DFT results

Crystal; Symmetry; Case; Method; Remark; Result; experiment
rhombohedral chromium sesquiselenide (Cr2Se3); R-3; uniaxially strained by +0.75% along [0001]; DFT-LDA; -; "density of electronic states g(E) within roughly 0.2 eV on either side of the Fermi level 0.170 states/eV per atom; largest atomic spin magnetic moment 2.957 μ_B"; unstrained Cr2Se3 (R-3): ordered moment = 2.6 μB (for Cr, 6.5 K, quoted from the magnetic structure study of Adachi et al.)
beta-tin germanium; -; -; PBE+D3(BJ); -; "density of electronic states g(E) within roughly 0.2 eV on either side of the Fermi level 0.400 states/eV per atom; ⟨vF⟩ 13.36 10⁵ m/s"; -
tetragonal NbCu; P4/mmm; -; DFT (PBE); -; "density of electronic states g(E) within roughly 0.2 eV on either side of the Fermi level 0.866 states/eV per atom; ⟨vF⟩ 5.300 10⁵ m/s; Hill-averaged shear modulus GH 53.46 GPa; Hill Young's modulus EH 144.5 GPa; elastic modulus C11 233.4 GPa; elastic modulus C12 126.5 GPa"; -
HfWSe4; -; atomically thin sheet; r2SCAN meta-GGA; doubtful; density of electronic states g(E) within roughly 0.2 eV on either side of the Fermi level 0.479 states/eV per atom; -
trigonal ordered Si2.5Ge0.5C2; P3m1; -; rVV10; -; density of electronic states g(E) within roughly 0.2 eV on either side of the Fermi level 0.180 states/eV per atom; -
tetragonal NiCu3Al4; P4/mmm; +1.5% (110) biaxial strain, out-of-plane dimension fixed; DFT (PBE); -; density of electronic states g(E) within roughly 0.2 eV on either side of the Fermi level 0.246 states/eV per atom; -
tetragonal FeRe2CSn; P4/mmm; -; DFT (PBE); not the ground state; "density of electronic states g(E) within roughly 0.2 eV on either side of the Fermi level 0.885 states/eV per atom; electron spin polarization in an energy window around EF -36.09 %; largest atomic spin magnetic moment 1.354 μ_B"; -
tetragonal Pb2CuWS6; I4/m; -; DFT (PBEsol); -; density of electronic states g(E) within roughly 0.2 eV on either side of the Fermi level 0.575 states/eV per atom; -
tetragonal Mn6AuAlC2; P4/mmm; in the unit cell of Mn6CuAlC2; DFT (PBEsol); -; "density of electronic states g(E) within roughly 0.2 eV on either side of the Fermi level 0.657 states/eV per atom; electron spin polarization in an energy window around EF -9.32 %; largest atomic spin magnetic moment 2.436 μ_B"; -
hexagonal Ti3Co3Si2Ge; P-6; (0001) plane strained biaxially by +2%; MS2; -; "density of electronic states g(E) within roughly 0.2 eV on either side of the Fermi level 0.533 states/eV per atom; electron spin polarization in an energy window around EF -20.90 %; largest atomic spin magnetic moment 0.956 μ_B"; -
orthorhombic BiSbSe3; Immm; -; TPSS; -; density of electronic states g(E) within roughly 0.2 eV on either side of the Fermi level 0.468 states/eV per atom; -
TaGe; I41md; -; r2SCAN meta-GGA; -; "density of electronic states g(E) within roughly 0.2 eV on either side of the Fermi level 0.815 states/eV per atom; ⟨vF⟩ 2.397 10⁵ m/s"; -
MgCu2 Laves phase; -; under an applied pressure of 10 GPa; PW91; -; density of electronic states g(E) within roughly 0.2 eV on either side of the Fermi level 0.408 states/eV per atom; -
tetragonal AlFeCo2; P4/mmm; -; DFT (PBEsol); -; "density of electronic states g(E) within roughly 0.2 eV on either side of the Fermi level 0.416 states/eV per atom; ⟨vF⟩ 3.927 10⁵ m/s; electron spin polarization in an energy window around EF 15.24 %; largest atomic spin magnetic moment 2.684 μ_B"; CoFe0.5Al0.5 (Pm-3m): ordered moment = 2.68 μB (film, 10 nm, for Fe, 300 K, XMCD sum rules)
fluorite-type CoSi2; Fm-3m; -; LDA (VWN); -; "density of electronic states g(E) within roughly 0.2 eV on either side of the Fermi level 0.351 states/eV per atom; ⟨vF⟩ 7.383 10⁵ m/s"; -
trigonal CaMn2PAs; P3m1; under an applied pressure of 8 GPa; DFT (PBEsol); -; "density of electronic states g(E) within roughly 0.2 eV on either side of the Fermi level 0.764 states/eV per atom; electron spin polarization in an energy window around EF 19.93 %; largest atomic spin magnetic moment 2.507 μ_B"; -
trigonal ordered IrSe1.5Te0.5; P3m1; -; DFT-LDA; -; density of electronic states g(E) within roughly 0.2 eV on either side of the Fermi level 0.727 states/eV per atom; -
trigonal AuBiS2; P3m1; in the unit cell of AuInS2; r2SCAN meta-GGA; -; "density of electronic states g(E) within roughly 0.2 eV on either side of the Fermi level 0.246 states/eV per atom; ⟨vF⟩ 4.798 10⁵ m/s"; -
beta-molybdenum monoboride; Cmcm; under an applied pressure of 5 GPa; revPBE; -; "density of electronic states g(E) within roughly 0.2 eV on either side of the Fermi level 0.440 states/eV per atom; ⟨vF⟩ 5.839 10⁵ m/s"; -
ThHg2; P63/mmc; -3.6% biaxial strain in the (10-10) plane, other dimensions held; WC; -; density of electronic states g(E) within roughly 0.2 eV on either side of the Fermi level 0.511 states/eV per atom; -
tetragonal Sc6HgAlC2; P4/mmm; -2.25% (001) biaxial strain, out-of-plane dimension fixed; LDA (VWN); -; density of electronic states g(E) within roughly 0.2 eV on either side of the Fermi level 0.696 states/eV per atom; -
hexagonal indium metal (In); P6/mmm; -; PBEsol+D3(BJ); -; "density of electronic states g(E) within roughly 0.2 eV on either side of the Fermi level 0.547 states/eV per atom; ⟨vF⟩ 13.45 10⁵ m/s"; -
orthorhombic PtNiGe2; Pmc2_1; -; LAK; -; density of electronic states g(E) within roughly 0.2 eV on either side of the Fermi level 0.268 states/eV per atom; -
D022 tantalum trialuminide; -; under an applied pressure of 4 GPa; vdW-DF-C09; -; density of electronic states g(E) within roughly 0.2 eV on either side of the Fermi level 0.145 states/eV per atom; -
HfPtS2Te2; -; atomically thin sheet; r2SCAN+rVV10; doubtful; density of electronic states g(E) within roughly 0.2 eV on either side of the Fermi level 0.265 states/eV per atom; -
tetragonal Co4AgCu3; I4/mmm; uniaxially strained by +2.4% along [001]; DFT (PBE); -; "density of electronic states g(E) within roughly 0.2 eV on either side of the Fermi level 0.969 states/eV per atom; electron spin polarization in an energy window around EF -69.98 %; largest atomic spin magnetic moment 1.817 μ_B; strain-induced change in total energy 2.137 meV atom⁻¹"; -
hexagonal SnSeTe; P6_3mc; under an applied pressure of 1.5 GPa; PBE+D3(BJ); -; density of electronic states g(E) within roughly 0.2 eV on either side of the Fermi level 0.568 states/eV per atom; -
hexagonal SnMoS4; P-6m2; in the unit cell of TiMoS4; PBE+D3(BJ); -; density of electronic states g(E) within roughly 0.2 eV on either side of the Fermi level 0.156 states/eV per atom; -
tetragonal Ta4C5; I4/m; -; DFT (PBE); -; density of electronic states g(E) within roughly 0.2 eV on either side of the Fermi level 0.375 states/eV per atom; -
rock-salt vanadium(III) nitride; -; -; WC; -; density of electronic states g(E) within roughly 0.2 eV on either side of the Fermi level 0.808 states/eV per atom; -
NaSr2OsS6; Fm-3m; at 3 GPa; optB86b-vdW; -; density of electronic states g(E) within roughly 0.2 eV on either side of the Fermi level 0.825 states/eV per atom; -
trigonal HfZrTiN3; P3m1; (0001) plane strained biaxially by +0.5%; DFT (PBE); -; density of electronic states g(E) within roughly 0.2 eV on either side of the Fermi level 0.343 states/eV per atom; -